Simulation summary

According to HSE06 hybrid DFT, OsSbSe (space group P21/c, monoclinic) has a calculated direct band gap of 1.95 eV.

According to HSE06 hybrid DFT, orthorhombic Bi2SiO5 (space group Cmc21, orthorhombic) has a calculated direct band gap of 4.02 eV.

According to HSE06 hybrid DFT, NaLaTa2O7 (space group P4122) has a calculated direct band gap of 3.38 eV.

At the HSEsol level, CsTaN2 (space group I-42d) shows a calculated direct band gap of 3.32 eV, a calculated band gap with SOC of 3.17 eV, a crystallographic density Dx of 6.90 g/cc and a decomposition energy (negative if stable) of -184 meV atom⁻¹. As measured, CsTaN2 (Fd-3m) has a band gap of 2.2 eV (powder, diffuse reflectance).

According to HSE06 hybrid DFT, W7Sb8Se14 (space group P3) has a calculated direct band gap of 0.99 eV and a calculated band gap with SOC of 0.79 eV.

According to HSE06 hybrid DFT, 3R-MoTe2 (space group R3m) has a calculated direct band gap of 1.48 eV and a calculated band gap with SOC of 1.19 eV. In the lab, MoTe2 (2H, P63/mmc) shows a band gap of 1.0 eV (bulk, indirect). In the lab, MoTe2 (P63/mmc) shows a smallest direct gap of 1.06 eV (spectroscopic ellipsometry).

At the r2SCAN meta-GGA level, Ni5Ta4O15 (space group R-3, rhombohedral) shows a calculated direct band gap of 1.76 eV.

According to HSE06 hybrid DFT, monoclinic BaSi2O5 has a calculated direct band gap of 6.57 eV and a calculated band gap with SOC of 6.57 eV.

According to r²SCANh, LiGdMg2Mo6O16 (space group P3m1, trigonal) has a calculated direct band gap of 2.44 eV, a crystallographic density Dx of 5.81 g/cc and a decomposition energy (negative if stable) of 5 meV atom⁻¹.

According to HSE06 hybrid DFT, TlTaF8 (space group C2/m, monoclinic) has a calculated direct band gap of 4.31 eV and a calculated band gap with SOC of 4.26 eV.

At the HSE06 hybrid DFT level, rock-salt CdS (space group Fm-3m, cubic) shows a calculated direct band gap of 2.88 eV. Measurements on CdS (P63mc) find a band gap of 2.41 eV.

At the HSE06 hybrid DFT level, NiHf3S6 (space group R3, rhombohedral) shows a calculated direct band gap of 1.51 eV and a calculated band gap with SOC of 1.19 eV.

According to HSE06 hybrid DFT, ordered Hf0.5Zr0.5Se2 (space group P-3m1, trigonal) has a calculated direct band gap of 1.84 eV.

At the HSE06 hybrid DFT level, SrPtTe (space group P213, cubic) shows a calculated direct band gap of 0.42 eV and a calculated band gap with SOC of 0.31 eV.

At the HSE06 hybrid DFT level, Sr9Bi2Te6 (space group P-31m, trigonal) shows a calculated direct band gap of 1.33 eV and a calculated band gap with SOC of 0.64 eV.

According to HSE06 hybrid DFT, Lu8O11 (space group P-1, triclinic) has a calculated direct band gap of 1.29 eV.

According to HSE06 hybrid DFT, oxyapatite Sr10O(PO4)6 has a calculated direct band gap of 3.89 eV.

At the HSE06 hybrid DFT level, Sc2TeS2 (space group Immm, orthorhombic) shows a calculated direct band gap of 2.07 eV.

According to HSE06 hybrid DFT, Mn2TiO5 (space group C2/c, monoclinic) has a calculated direct band gap of 2.48 eV, a crystallographic density Dx of 4.68 g/cc and a decomposition energy (negative if stable) of 80 meV atom⁻¹.

According to HSE06 hybrid DFT, Cs2SnSe3 (space group C2/m, monoclinic) has a calculated direct band gap of 2.80 eV and a calculated band gap with SOC of 2.75 eV.

At the HSE06 hybrid DFT level, KHgF3 (space group R3c, rhombohedral) shows a calculated direct band gap of 2.82 eV and a calculated band gap with SOC of 2.68 eV.

According to HSE06 hybrid DFT, Ga4Ge3O12 (space group P2/m) has a calculated direct band gap of 3.95 eV, a calculated band gap with SOC of 3.95 eV, a crystallographic density Dx of 5.86 g/cc and a decomposition energy (negative if stable) of 12 meV atom⁻¹.

According to r²SCAN+U+rVV10, V2OF8 (space group P-1, triclinic) has a calculated direct band gap of 2.91 eV.

At the HSE06 hybrid DFT level, MgPtO2(OH)2 (space group P42/m, tetragonal) shows a calculated direct band gap of 2.71 eV.

According to HSE06 hybrid DFT, ordered BaTe0.5Se2.5 (space group Cmm2, orthorhombic) has a calculated direct band gap of 1.85 eV and a calculated band gap with SOC of 1.83 eV.

At the HSE06 hybrid DFT level, Sr2YGa2S6F (space group P-421m, tetragonal) shows a calculated direct band gap of 3.84 eV.

According to HSE06 hybrid DFT, V6O7 (space group R-3, rhombohedral) has a calculated direct band gap of 1.20 eV, a crystallographic density Dx of 5.28 g/cc and a decomposition energy (negative if stable) of 12 meV atom⁻¹.

At the HSE06 hybrid DFT level, Li2SrCu2N2 (space group P4/mbm, tetragonal) shows a calculated direct band gap of 0.49 eV.

According to HSEsol, ZnAl4SiAs6 (space group I-42d) has a calculated direct band gap of 1.85 eV, a calculated band gap with SOC of 1.76 eV, a crystallographic density Dx of 4.09 g/cc and a decomposition energy (negative if stable) of 11 meV atom⁻¹.

At the HSE06+D3 level, 3R-ZrCl2 shows a calculated direct band gap of 2.09 eV, a calculated band gap with SOC of 1.35 eV, a crystallographic density Dx of 4.41 g/cc and a decomposition energy (negative if stable) of -111 meV atom⁻¹.

At the r²SCANh level, Ag2HgGeS4 (space group Pc) shows a calculated direct band gap of 1.52 eV, a calculated band gap with SOC of 1.50 eV, a crystallographic density Dx of 5.54 g/cc and a decomposition energy (negative if stable) of -11 meV atom⁻¹. In experiments on Ag2HgGeS4 (orthorhombic), the density is 5.629 g/cm³ (calculated from X-ray cell).

According to r2SCAN meta-GGA, Zr3CCl8 (space group Fmmm, orthorhombic) has a calculated direct band gap of 2.17 eV.